Within r²SCAN, CsPt2S3 (R-3m) is found to have an energy of formation of -0.85 eV/atom.

Within PBE, MnGa4 (Im-3m) (remark: doubtful: it includes the strain energy of another functional's geometry) is found to have an energy of formation of -0.18 eV/atom.

Within SevenNet-0 (machine-learned potential), Y2Al5BN8 (P3m1) is found to have an energy of formation of -1.10 eV/atom.

zirconium nitride (P63/mmc) was studied in LDA (remark: doubtful: it includes the strain energy of another functional's geometry), where its energy of formation equals -2.12 eV/atom. Measurements on ZrN (cubic, Fm-3m) find a formation enthalpy of -368.2 kJ/mol (298 K).

Ni3Fe (Pmmn) was studied in PET-OMat-S (machine-learned potential), where its energy of formation equals -0.07 eV/atom.

SnHf2SiO8 (Pmmm) was studied in PBEsol, where its energy of formation equals -2.80 eV/atom.

MnCoGa2 (P4/mmm) was studied in PBEsol, where its energy of formation equals -0.24 eV/atom.

Within PBE+rVV10L, ZrNbSi2 (Pmc21) (remark: doubtful: it includes the strain energy of another functional's geometry) is found to have an energy of formation of -0.76 eV/atom.

A15 Mo3Ga (Pm-3n) was studied in WC (remark: doubtful: it includes the strain energy of another functional's geometry), where its energy of formation equals -0.16 eV/atom. As measured, it has a formation enthalpy of -66.4 kJ/mol (powder, high-temperature direct synthesis calorimetry).

Within PBE, orthorhombic tridymite (silica) (C2221) is found to have an energy of formation of -2.80 eV/atom. As measured, SiO2 (alpha quartz, P3121) has a formation enthalpy of -910.94 kJ/mol.

FePdB2 (I-4m2) was studied in PBEsol, where its energy of formation equals -0.22 eV/atom.

Within vdW-DF-C09, CuTaO3 (R-3c) is found to have an energy of formation of -2.23 eV/atom.